{"compound": "Pt5S3Se5Te2", "space_group": "P3m1", "method": "r2SCAN+D3(BJ)", "average volume per atom [Å^3/atom]": 21}
{"compound": "cubic CaMgGe", "space_group": "F-43m, no. 216", "method": "BLYP+D3", "average volume per atom [Å^3/atom]": 25}
{"compound": "Ti4SiO", "space_group": "P2/m", "method": "PBEsol", "average volume per atom [Å^3/atom]": 14}
{"compound": "rhombohedral TaV2MoS6", "space_group": "R3, no. 146", "system": "at 5 GPa", "method": "HSE06", "average volume per atom [Å^3/atom]": 16}
{"compound": "orthorhombic TiAu3", "space_group": "Fmmm, no. 69", "method": "HSE03", "average volume per atom [Å^3/atom]": 17}
{"compound": "NbOsAs", "space_group": "F-43m", "method": "TPSSh", "average volume per atom [Å^3/atom]": 18}
{"compound": "monoclinic MgZn2PBr3", "space_group": "Pm, no. 6", "method": "PET-OMAD-S+D3(BJ) (machine-learned potential)", "average volume per atom [Å^3/atom]": 25}
{"compound": "Ge", "space_group": "Cmcm", "measured": "Ge (Fd-3m): volume 22.63 Å³/atom (298 K, diffraction)", "method": "Tersoff (force field)", "average volume per atom [Å^3/atom]": 25}
{"compound": "trigonal Ru2W3CN4", "space_group": "P3m1, no. 156", "method": "PET-OMat-S (machine-learned potential)", "average volume per atom [Å^3/atom]": 11}
{"compound": "tetragonal Cd3ZnS4", "space_group": "I-42m, no. 121", "method": "PBEsol", "average volume per atom [Å^3/atom]": 23}
{"compound": "CsCl-type VRu", "measured": "volume 13.50 Å³/atom (diffraction)", "method": "LDA", "average volume per atom [Å^3/atom]": 13}
{"compound": "LaAgMo2O8", "space_group": "I-4", "system": "+3% biaxial strain in the (001) plane", "method": "PBEsol", "average volume per atom [Å^3/atom]": 14}
{"compound": "trigonal CsPbGaCl6", "space_group": "P312, no. 149", "method": "PBEsol+D3(BJ)", "average volume per atom [Å^3/atom]": 32}
{"compound": "orthorhombic In2S3", "space_group": "Imm2, no. 44", "measured": "In2S3 (R-3c): volume 21.83 Å³/atom (diffraction)", "method": "SevenNet-l3i5 (machine-learned potential)", "average volume per atom [Å^3/atom]": 28}
{"compound": "rhombohedral KLaSSe", "space_group": "R3m, no. 160", "method": "r2SCAN", "average volume per atom [Å^3/atom]": 31}
{"compound": "monoclinic Cu2CdGeSe3Te", "space_group": "Cm, no. 8", "system": "-0.5% uniaxial strain along [010]", "method": "PBEsol", "average volume per atom [Å^3/atom]": 24}
{"compound": "monoclinic NiAl3", "space_group": "C2/m, no. 12", "system": "-1% uniaxial strain along [100]", "method": "HSE06", "remark": "doubtful: it relaxed to a cell whose proportions differ from the given one's by over 8%", "average volume per atom [Å^3/atom]": 14}
{"compound": "hexagonal Ti2P", "space_group": "P-62m, no. 189", "method": "revTPSS", "average volume per atom [Å^3/atom]": 14}
{"compound": "MoP", "space_group": "P-6m2", "system": "+3% biaxial strain in the (11-20) plane", "measured": "unstrained MoP (P-6m2): volume 14.35 Å³/atom (diffraction)", "method": "PET-OMat-S (machine-learned potential)", "average volume per atom [Å^3/atom]": 15}
{"compound": "hexagonal Ga4Se3S", "space_group": "P6_3mc, no. 186", "system": "+2.4% biaxial strain in the (0001) plane", "method": "SevenNet-0+D3(BJ) (machine-learned potential)", "average volume per atom [Å^3/atom]": 25}
{"compound": "hexagonal FeGa", "space_group": "P6/mmm, no. 191", "measured": "FeGa (R-3m): volume 13.33 Å³/atom (diffraction)", "method": "MACE-MPA-0 (machine-learned potential)", "average volume per atom [Å^3/atom]": 15}
{"compound": "rhombohedral SrCa3Ag6Ge2", "space_group": "R3m, no. 160", "method": "HSE06", "average volume per atom [Å^3/atom]": 23}
{"compound": "trigonal Mo3RuN4", "space_group": "P-3m1, no. 164", "method": "r2SCAN-L", "average volume per atom [Å^3/atom]": 10}
{"compound": "orthorhombic Pb4Se3Te", "space_group": "Pmmm, no. 47", "method": "r2SCAN", "average volume per atom [Å^3/atom]": 31}